How well do first-principles methods describe Cs6InAs3 (P21/m)?

Volume: lab: 39.83 Å³/atom (diffraction) | calculated: MACE-MPA-0+D3(BJ) (machine-learned potential) 39.06 Å³/atom; PBE 42.76 Å³/atom; r²SCAN+rVV10 39.04 Å³/atom; PET-OMat-S (machine-learned potential) 42.76 Å³/atom; r2SCAN 40.7 Å³/atom